HISS run on CoNi4Ag3 in Cmmm finished: computed electronic band gap = 0.00 eV
HSE06 run on beta-Mn2O7V2 in C2/m, ε_biax = -2.4% in the (001) plane finished: volume per atom = 12.5 Å³/atom [measured: unstrained Mn2O7V2 (C2/m): volume 12.85 Å³/atom (diffraction)]